Simulation summary

Y8BiSb3S6 [P-6m2] by PBEsol → density 5.120 g/cm³, mean distance to the nearest neighbour 2.787 Å, lattice constant a 8.349 Å, lattice constant c 7.938 Å, mean distance from Sb to its 6 nearest neighbours 3.133 Å, mean distance from Bi to its 6 nearest neighbours 3.090 Å
MgZnO2 [P-4m2, tetragonal] by PBE → density 4.125 g/cm³, mean distance to the nearest neighbour 1.991 Å, mean distance from Zn to its 4 nearest neighbours 2.007 Å, mean distance from Mg to its 4 nearest neighbours 1.986 Å
BaSrHf2O6 [Amm2, orthorhombic] by PBEsol → density 8.028 g/cm³, mean distance to the nearest neighbour 2.198 Å, lattice constant a 4.148 Å, lattice constant b 8.197 Å, lattice constant c 8.247 Å, mean distance from Hf to its 6 nearest neighbours 2.075 Å
Co2NiSn2S2 [C2/m, monoclinic] by PBEsol → density 7.469 g/cm³, mean distance to the nearest neighbour 2.291 Å, lattice constant a 9.165 Å, lattice constant b 5.322 Å, lattice constant c 5.336 Å, β of the conventional cell 125.2 °
Y2ScAlN4 [Cm, monoclinic] by PBE → density 4.167 g/cm³, mean distance to the nearest neighbour 2.051 Å, lattice constant a 11.77 Å, lattice constant b 3.634 Å, lattice constant c 6.969 Å, β of the conventional cell 125.1 °
K4AgAuSb2 [C2/m, monoclinic] by PBE → density 4.174 g/cm³, mean distance to the nearest neighbour 3.145 Å, lattice constant a 8.167 Å, lattice constant b 10.61 Å, lattice constant c 6.471 Å, β of the conventional cell 90.58 °
Al2InGaP4 [Pm] by r2SCAN → density 3.469 g/cm³, mean distance to the nearest neighbour 2.384 Å, lattice constant a 6.476 Å, lattice constant b 3.931 Å, lattice constant c 6.814 Å, β of the conventional cell 90.10 °
Nb4ZnAg2Al6Si3 [Pmm2, orthorhombic] by PBEsol → density 6.019 g/cm³, mean distance to the nearest neighbour 2.627 Å, lattice constant a 3.710 Å, lattice constant b 7.454 Å, lattice constant c 8.967 Å, mean distance from Zn to its 12 nearest neighbours 2.817 Å
Ba2Ca2Hf3TiO12 [P-4, tetragonal] by LDA → density 7.343 g/cm³, mean distance to the nearest neighbour 2.118 Å, lattice constant a 5.602 Å, lattice constant c 8.144 Å, mean distance from Ti to its 6 nearest neighbours 1.969 Å, mean distance from Hf to its 6 nearest neighbours 2.055 Å
Mg3Zn5Se6Te2 [P1] by LDA → density 4.789 g/cm³, mean distance to the nearest neighbour 2.468 Å, lattice constant a 7.859 Å, lattice constant b 7.880 Å, lattice constant c 8.209 Å, mean distance from Zn to its 4 nearest neighbours 2.478 Å
Si4Ge3C [Cm, monoclinic] by PBEsol → density 3.950 g/cm³, mean distance to the nearest neighbour 2.155 Å, lattice constant a 13.74 Å, lattice constant b 3.698 Å, lattice constant c 6.367 Å, β of the conventional cell 117.2 °
TeS3 [Im-3m, cubic] by PBE → density 4.414 g/cm³, mean distance to the nearest neighbour 2.761 Å, mean distance from Te to its 6 nearest neighbours 2.761 Å, mean distance from S to its 6 nearest neighbours 2.761 Å
HgPb2SnS4 [P2/m, monoclinic] by PBEsol → density 7.540 g/cm³, mean distance to the nearest neighbour 2.834 Å, lattice constant a 7.030 Å, lattice constant b 4.065 Å, lattice constant c 7.070 Å, β of the conventional cell 110.0 °
AgSbS3 [C2/m, monoclinic] by r2SCAN → density 4.192 g/cm³, mean distance to the nearest neighbour 2.402 Å, lattice constant a 12.13 Å, lattice constant b 6.893 Å, lattice constant c 7.732 Å, β of the conventional cell 127.0 °
Si2GeO6 [C222] by PBEsol → density 2.832 g/cm³, mean distance to the nearest neighbour 1.630 Å, lattice constant a 5.143 Å, lattice constant b 9.045 Å, lattice constant c 5.667 Å, mean distance from Si to its 4 nearest neighbours 1.617 Å
Hf2Zr2NbC3N2 [Imm2, orthorhombic] by r2SCAN → density 9.577 g/cm³, mean distance to the nearest neighbour 2.276 Å, lattice constant a 3.257 Å, lattice constant b 4.570 Å, lattice constant c 16.23 Å, mean distance from Hf to its 6 nearest neighbours 2.295 Å
Mg6Al3BS12 [Pm, monoclinic] by PBE → density 2.308 g/cm³, mean distance to the nearest neighbour 2.244 Å, lattice constant a 6.032 Å, lattice constant b 11.08 Å, lattice constant c 6.709 Å, β of the conventional cell 93.29 °
HfWO5 [Pm, monoclinic] by r2SCAN → density 8.130 g/cm³, mean distance to the nearest neighbour 1.898 Å, lattice constant a 6.380 Å, lattice constant b 3.781 Å, lattice constant c 7.496 Å, β of the conventional cell 92.02 °
Ga4P2NAs [Ima2, orthorhombic] by PBEsol → density 4.907 g/cm³, mean distance to the nearest neighbour 2.165 Å, lattice constant a 7.427 Å, lattice constant b 7.436 Å, lattice constant c 10.53 Å, mean distance from P to its 4 nearest neighbours 2.345 Å
Ca2Sn2SiGeO10 [C2, monoclinic] by PBEsol → density 4.771 g/cm³, mean distance to the nearest neighbour 1.839 Å, lattice constant a 6.743 Å, lattice constant b 9.014 Å, lattice constant c 7.221 Å, β of the conventional cell 113.5 °
NbMoS3 [P2_1/m, monoclinic] by r2SCAN → density 5.455 g/cm³, mean distance to the nearest neighbour 2.421 Å, lattice constant a 6.226 Å, lattice constant b 3.279 Å, lattice constant c 8.757 Å, β of the conventional cell 103.9 °
PtPdNi2SiGe3 [Pm, monoclinic] by PBEsol → density 9.692 g/cm³, mean distance to the nearest neighbour 2.375 Å, lattice constant a 5.483 Å, lattice constant b 3.497 Å, lattice constant c 5.940 Å, β of the conventional cell 90.17 °
Sn3SiC4 [P-43m, cubic] by PBE → density 6.095 g/cm³, mean distance to the nearest neighbour 2.034 Å, lattice constant a 4.902 Å, mean distance from Si to its 4 nearest neighbours 1.941 Å, mean distance from Sn to its 4 nearest neighbours 2.190 Å
Cd8SeSTe6 [Cm, monoclinic] by PBEsol → density 5.746 g/cm³, mean distance to the nearest neighbour 2.688 Å, lattice constant a 14.70 Å, lattice constant b 8.978 Å, lattice constant c 10.70 Å, β of the conventional cell 133.4 °
BaSrZrMnO6 [Pmmm] by PBE (remark: not the ground state) → density 5.883 g/cm³, mean distance to the nearest neighbour 2.138 Å, lattice constant a 4.112 Å, lattice constant b 5.658 Å, lattice constant c 5.666 Å, mean distance from Sr to its 12 nearest neighbours 2.845 Å
alpha-beryllium iodide [Ibam, orthorhombic] by PBE+D3(BJ) → density 4.378 g/cm³, mean distance to the nearest neighbour 2.412 Å, lattice constant a 5.936 Å, lattice constant b 11.27 Å, lattice constant c 5.962 Å, mean distance from I to its 2 nearest neighbours 2.412 Å; vs experiment: density = 4.325 g/cm³ (orthorhombic, 298 K), a = 6.025, b = 11.316, c = 6.035 Å (diffraction, on the paper's own axes)
HgMgZn4S4Se2 [Cm, monoclinic] by r2SCAN → density 4.838 g/cm³, mean distance to the nearest neighbour 2.386 Å, lattice constant a 20.62 Å, lattice constant b 3.943 Å, lattice constant c 6.525 Å, β of the conventional cell 90.23 °
V5B2Pb [I4/mcm, tetragonal] by PBEsol → density 7.917 g/cm³, mean distance to the nearest neighbour 2.221 Å, lattice constant a 5.864 Å, lattice constant c 11.80 Å, mean distance from Pb to its 10 nearest neighbours 2.731 Å
ScAlInN3 [Cc, monoclinic] by PBE → density 4.668 g/cm³, mean distance to the nearest neighbour 1.981 Å, lattice constant a 10.24 Å, lattice constant b 5.906 Å, lattice constant c 6.368 Å, β of the conventional cell 122.3 °
MnFe2Co2Ni7 [P2/m] by r2SCAN → density 8.765 g/cm³, mean distance to the nearest neighbour 2.462 Å, lattice constant a 4.999 Å, lattice constant b 3.519 Å, lattice constant c 7.850 Å, β of the conventional cell 107.5 °
La3In4I [I4/mcm, tetragonal] by PBEsol → density 7.301 g/cm³, mean distance to the nearest neighbour 3.040 Å, lattice constant a 8.682 Å, lattice constant c 12.11 Å, mean distance from I to its 6 nearest neighbours 3.192 Å
Sc3In2GaN6 [C2/m] by PBE → density 6.087 g/cm³, mean distance to the nearest neighbour 2.224 Å, lattice constant a 10.22 Å, lattice constant b 4.544 Å, lattice constant c 6.442 Å, β of the conventional cell 109.0 °